formula, symmetry, method, result, measured
Na7Co2O6, C2/c, r2SCAN+U, V/N 14 Å3/atom, volume 14.47 Å³/atom (diffraction)
ErVO4, I41/amd, BLYP, bulk elastic modulus 126 GPa, "bulk modulus 134 GPa (single crystal, single-crystal XRD in helium)"
Hg3AsS4Cl, P63mc, rVV10, lattice parameter a 7.650 angstrom; lattice constant c 8.925 angstrom, "a = 7.45, c = 9.022 Å (single crystal, 293 K, single-crystal X-ray diffraction)"
filled skutterudite CeRu4P12, -, HSE06, formation energy per atom -0.9 eV per atom, -
rock-salt KF, -, rVV10, C33 82.1 GPa; C44 12.6 GPa; C66 12.6 GPa, "C44 12.8 GPa (rock salt, single crystal)"
K2NiF4-type Sr2RuO4, -, LDA, bulk elastic modulus 168 GPa, -
BeTe, F-43m, PBEsol, bulk elastic modulus 60 GPa, bulk modulus 66.8 GPa
Ni3TeO6, R3, LDA, V/N 10 Å3/atom, "volume 10.37 Å³/atom (292 K, diffraction)"
hexagonal Pd2Si, -, r2SCAN-L, formation energy per atom -0.6 eV per atom, formation enthalpy -240 kJ/mol (298 K)
α-SnS, Pnma, revPBE+D3, low-frequency dielectric constant 48, "static permittivity 32 (orthorhombic, distorted NaCl)"
orthorhombic Ag2CrO4, -, vdW-DF-cx, formation energy per atom -1.1 eV per atom, formation enthalpy -731.74 kJ/mol (298 K)
Y5Pb3, P6_3/mcm, rev-vdW-DF2, net magnetic moment μ 0.0 Bohr magnetons per atom, -